DFT results

Crystal & Space group & System & lab value & Theory & Remark & Result \\
\hline
NaGdOs3Si3 & P4/nmm & - & - & DFT (r2SCAN) & the magnetic order is undecided & magnetic moment 0.00 μB/atom \\
TaErCa2O6 & Pc & - & - & hybrid DFT (HSE06) & 4f levels left out & computed band gap 6.15 eV \\
ZnAu5 & R32 & - & - & DFT (r2SCAN) & - & formation energy -0.07 eV/atom \\
CrAlCaO4 & P-1 & - & - & hybrid DFT (HSE06) & - & computed least direct gap 5.29 eV \\
CaMg(CO3)2 & P-4n2 & - & CaMg(CO3)2 (dolomite, R-3): bulk modulus = 94.9 GPa (isotropic polycrystal average) & DFT (r2SCAN) & - & bulk modulus 64 GPa \\
TaSbO4 & Cc & - & TaSbO4 (Pnna): volume = 13.37 Å³/atom (diffraction) & DFT (r2SCAN) & - & volume 13.7 Å³/atom \\
Ti3Mg4O10 & I41/a & - & - & hybrid DFT (HSE06) & - & computed least direct gap 4.85 eV; density 3.55 g/cm³; energy above competing phases 49 meV/atom \\
nickel disilicide (NiSi2) & Fm-3m & (110) surface plane, spin-unpolarized & NiSi2 (Fm-3m): work function = 5.03 eV & DFT (PBEsol) & - & work function 4.65 eV \\
AlCu2Li & Fm-3m & - & - & DFT (r2SCAN) & - & volume 12.4 Å³/atom \\
calcium silicon nitride (CaSiN2) & Pbca & point defect C_N & - & the study of a defect (r2SCAN, against HSE06's band edges) & - & defect's formation energy in mid-gap, under the growth that favours it 1.15 eV \\
AuCu4PdCsP2 & P4/mmm & - & - & DFT (r2SCAN) & - & energy above competing phases 26 meV/atom \\
Sr2Si3O8 & P21/c & - & - & DFT (r2SCAN) & - & depth of the self-trapped hole's level 2.85 eV; hole self-trapping energy 1.28 eV; depth of the level of a hole self-trapped on O 2.85 eV \\